Task: estimate the r2SCAN result for Rb substituting for Ba in double perovskite MoMnBa2O6 (with 25% rubidium) (remark: doubtful: the average over energy may be far from the value at the Fermi level itself, and can even change the other way).
Answer: spin polarisation near the Fermi level 84.53 %

Task: estimate the PET-MAD-S 1.6 (machine-learned potential) result for a neutral vacant Ge site (next to 3 Ge and 1 Si) in monoclinic Ge5Si (Cm) (silicon-rich, 30 atoms/cell).
Answer: formation energy 2.91 eV

Task: estimate the PBEsol result for the (0001) surface plane of Te-I (5.9 Å thick film).
Answer: ionization energy 5.70 eV
When Te (P3121) is measured, the ionisation energy is 4.9 eV (sum of gap and electron affinity).

Task: estimate the PBE+D3 result for the (11-20) surface plane of rhombohedral HgCdSSe (R3m) (4.3 Å thick film).
Answer: ionization energy 5.70 eV

Task: estimate the revPBE result for a neutral Si interstitial in GeSi15 (P3m1) (48-atom cell, Ge-rich) (remark: doubtful: it includes the strain energy of another functional's geometry).
Answer: formation energy 3.77 eV

Q: What does LDA give for an ultrathin sheet of monoclinic MoTeSe (C2/m) (1-layer slab)?
A: The electron affinity is 3.77 eV.

Q: What does LAK give for I substituting for Se (site 6 of 7) in triclinic W2Ta2Se7Te (P1) (1 of 14 replaced) (remark: doubtful: it includes the strain energy of another functional's geometry)?
A: The substitution energy is 0.42 eV.

Q: What does PBE give for the (111) surface plane of cubic NiSi2 (Fm-3m) (12.6 Å thick film)?
A: The surface energy is 1.00 J/m².

Task: estimate the PBEsol result for AlFe2B2 MAB phase.
Answer: spin polarisation near the Fermi level -5.61 % and largest spin moment on one atom 1.287 μB
Measurements on it find an ordered moment of 1.4 μB (orthorhombic AlFe2B2 type, for Fe, neutron powder diffraction).

Q: What does PBEsol give for Co substituting for Cu (site 1 of 2) in Cu2ZnGeTe4 (I-4) (under +0.8% of biaxial strain in the (001) plane, 12.5% Co) (remark: doubtful: the moment doesn't fit the electron count, so bands are partly filled on this k-mesh)?
A: The calculated gap between filled and empty levels is 0.000 eV.

Task: estimate the PBE result for a slab model of the (010) surface of WNbO4 (~11 Å slab cut parallel to {110} of the tetragonal parent structure, with S occupying the outermost O sites).
Answer: work function 4.41 eV

Q: What does PBE give for the (11-20) surface plane of rhombohedral GaAuPAs (R3m) (7.8 Å thick film)?
A: The mean distance to the nearest neighbour is 2.369 Å, the distance between the film's outermost nuclei is 6.453 Å and the shortest distance between two atoms is 2.318 Å.